{"compound": "GeSb2Te4 (GST-124)", "space_group": "I-4m2, No. 119", "observed": "GeSb2Te4 (stable, layered, R-3m): density 6.467 g/cm³ (calculated from lattice parameters)", "method": "DFT-PBEsol", "lattice parameter along the a axis [angstrom]": 6.017, "lattice parameter c [angstrom]": 11.87, "density ρ [g cm⁻³]": 6.385, "average nearest-neighbor distance ⟨d_NN⟩ [angstrom]": 2.968, "shortest Sb–neighbor distance in the first coordination shell [angstrom]": 3.009, "distance from Sb to its farthest first-shell neighbor [angstrom]": 3.041}
{"compound": "CoAg3", "space_group": "Pmmm", "method": "DFT-PBEsol", "volume per atom [Å3/atom]": 15.2}
{"compound": "Ba2PbWO6", "space_group": "I4/m", "system": "on the lattice of Ba2CaWO6", "method": "DFT-r2SCAN", "average nearest-neighbor distance ⟨d_NN⟩ [angstrom]": 2.099, "average Pb-site bond length (6 nearest neighbors) [angstrom]": 2.388}
{"compound": "KNbO3", "space_group": "Pm-3m", "system": "-2.25% biaxial strain in the (110) plane", "method": "SevenNet-0+D3(BJ) (machine-learned potential)", "elastic strain energy [meV per atom]": 14.83, "⟨σ_∥⟩ (tension positive) [GPa]": -8.349}
{"compound": "TaNbCN", "space_group": "P3m1, No. 156", "method": "PET-OMat-S (machine-learned potential)", "volume per atom [Å3/atom]": 11.0}
{"compound": "merenskyite (palladium ditelluride)", "system": "pressure: 2 GPa", "observed": "PdTe2 (P-3m1) at ambient pressure: volume 23.90 Å³/atom (113 K, diffraction)", "method": "DFT-PBE", "volume per atom [Å3/atom]": 25.1}
{"compound": "Sn2Si3", "space_group": "Cm", "method": "DFT-PBE", "remark": "doubtful: it includes the strain energy of another functional's geometry", "formation energy from the elements [eV atom⁻¹]": 0.14}
{"compound": "CoCuAl4O8", "space_group": "F-43m", "method": "DFT-PBEsol", "maximum site-projected spin moment [μ_B]": 2.526}
{"compound": "NbWMo2", "space_group": "Pm, No. 6", "method": "PET-OMAD-S (machine-learned potential)", "wavenumber of the lowest-lying optical phonon at the Brillouin zone centre (negative if imaginary) [cm-1]": 142.3}
{"compound": "Ti3TaSi3Ge", "space_group": "Pm", "method": "DFT-PBEsol", "remark": "doubtful: it includes the strain energy of another functional's geometry", "formation energy from the elements [eV atom⁻¹]": -0.70}
{"compound": "K3Sb", "space_group": "P63/mmc", "method": "PET-OMAD-S+D3(BJ) (machine-learned potential)", "bulk modulus [GPa]": 14}
{"compound": "KScSn2O6", "space_group": "Pmm2, No. 25", "method": "DFT-PBE", "volume per atom [Å3/atom]": 14.1}
{"compound": "AuAg", "space_group": "P63/mmc, No. 194", "method": "PBE+rVV10L", "calculated band gap [eV]": 0.00}
{"compound": "Sc2Se2Te", "system": "sheet", "method": "DFT-PBE", "lattice parameter along the a axis [angstrom]": 3.950, "average nearest-neighbor distance ⟨d_NN⟩ [angstrom]": 2.754, "z_max − z_min of the atomic positions [angstrom]": 6.475, "shortest Sc–neighbor distance in the first coordination shell [angstrom]": 2.629, "distance from Sc to its farthest first-shell neighbor [angstrom]": 2.889}
{"compound": "ErAs (erbium monoarsenide)", "space_group": "Fm-3m, No. 225", "observed": "a = 5.732 Å", "method": "DFT-PBEsol", "remark": "not the ground state", "lattice parameter along the a axis [angstrom]": 5.729, "density ρ [g cm⁻³]": 8.556, "average nearest-neighbor distance ⟨d_NN⟩ [angstrom]": 2.864}
{"compound": "SnZrS2Te2", "system": "sheet, +0.75% biaxial strain in its plane", "method": "DFT-PBE", "average nearest-neighbor distance ⟨d_NN⟩ [angstrom]": 2.687, "z_max − z_min of the atomic positions [angstrom]": 3.299, "shortest S–neighbor distance in the first coordination shell [angstrom]": 2.500, "distance from S to its farthest first-shell neighbor [angstrom]": 2.819}